Ti3SiC2 (titanium silicon carbide) (space group P63/mmc) / revTPSS / longitudinal sound velocity: 9.31 km s⁻¹ / shear-wave speed: 5.75 km s⁻¹ / Debye temp.: 826 K; vs experiment: longitudinal speed of sound 9000 m/s, transverse speed of sound 5.67 km/s (polycrystal, resonant ultrasound spectroscopy), Debye temperature 620 K (calorimetric, T^3 term of the heat capacity)